According to r2SCAN+U+rVV10, manganese(IV) carbonate (R-3) has an electron density of states mass of 16 m_e, an effective density of conduction states at 300 K of 1.7e+21 per cm³, a distance to the next conduction band of its spin of 0.00 eV, a distance to the conduction bottom of the other spin of 0.74 eV, a hole mass of 3.1 m_e and a hole density of states mass of 9.3 m_e.
According to r2SCAN+U, Cr3Ti(PO4)6 (P1) has a gap slope with pressure of 24.9 meV/GPa, a theoretical gap slope with log volume of -1.48 eV, a theoretical least direct gap slope with log volume of -1.98 eV, a log moment slope with log volume of 0.96 and a hydrostatic bulk modulus of 59.4 GPa.
According to DFT (r2SCAN), Nb2MnRu (P4/mmm) has a mean interband ε2 from 800 to 2500 nm of 41.
At the DFT (r2SCAN) level, BaNiPu2S4 (Cmcm) shows a shear modulus of 37.5 GPa, a Young's modulus of 95.1 GPa, a Poisson ratio of 0.27, a density of 7.28 g/cm³, a hydrostatic bulk modulus of 67.9 GPa and a universal anisotropy index of 0.25.
At the r2SCAN+rVV10 level, Ni2IrSe6 (C2/m) shows a net magnetic moment of 0.0 μB/atom.
According to DFT (r2SCAN), CoPdAl2 (P4/mmm) has a colour CIELAB (L*) of 65, a colour CIELAB (a*) of 3, a colour CIELAB (b*) of -2 and a colour CIELAB (C*) of 4.
At the r2SCAN+U shifted to the HSE06 gap level, UAmO4 (R-3m) shows a refractive index at 589 nm (across c) of 2.48 and a refractive index at 589 nm (along c) of 2.81.
According to DFT (r2SCAN), C14 Laves phase MgZn2 has a formation energy of -0.2 eV/atom. When MgZn2 (P63/mmc) is measured, the formation enthalpy is -32.7 kJ/mol (298 K, tin solution calorimetry).